Simulation summary

With r2SCAN meta-GGA, we obtain for NaCa2Ge3O8(OH) (P-1) an average volume per atom of 13.0 Å³ per atom.
Calculations on BC8 Si with r2SCAN meta-GGA yield an average volume per atom of 18.4 Å³ per atom. In the lab, Si (Ia-3) shows a volume of 18.26 Å³/atom (diffraction).
Calculations on CaFe2O9As2 (Pnma, orthorhombic) with r2SCAN+U yield an average volume per atom of 12.8 Å³ per atom.
Calculations on LaGe2 (Cmmm, orthorhombic) with r2SCAN meta-GGA yield an average volume per atom of 24.9 Å³ per atom.
With r2SCAN+rVV10, we obtain for SnAl2I8 (C2/m, monoclinic) an average volume per atom of 42.2 Å³ per atom.
Calculations on CdCu2GeTeSe3 (Cm, monoclinic) with HSE06 hybrid DFT yield an average volume per atom of 24.7 Å³ per atom.
With r2SCAN meta-GGA, we obtain for Cu2BeSiTe4 (I-4) an average volume per atom of 25.0 Å³ per atom.
Calculations on CoPd2Te2 (Ibam) with r2SCAN+rVV10 yield an average volume per atom of 18.0 Å³ per atom.
With r2SCAN meta-GGA, we obtain for K2CaWO10P2 (C2, monoclinic) an average volume per atom of 15.5 Å³ per atom.
Calculations on InSbSe (Pm, monoclinic) with rev-vdW-DF2 yield an average volume per atom of 33.6 Å³ per atom.
With HSE06 hybrid DFT, we obtain for ordered Ga0.75Al0.25N (Pmn21, orthorhombic) an average volume per atom of 11.1 Å³ per atom.
With r2SCAN meta-GGA, we obtain for Fe8Cu16Si7PSe32 (C2, monoclinic) an average volume per atom of 21.1 Å³ per atom.
Calculations on Mg3Ga2O6 (Pmc21) with r2SCAN meta-GGA yield an average volume per atom of 9.6 Å³ per atom.
With DFT (PBEsol), we obtain for ZrSc5N4 (Cm, monoclinic) an average volume per atom of 13.8 Å³ per atom.
With r2SCAN meta-GGA, we obtain for Cu2GeS3 (Imm2) an average volume per atom of 18.3 Å³ per atom.
With r2SCAN meta-GGA, we obtain for Pt2ScB (P6222, hexagonal) an average volume per atom of 15.1 Å³ per atom.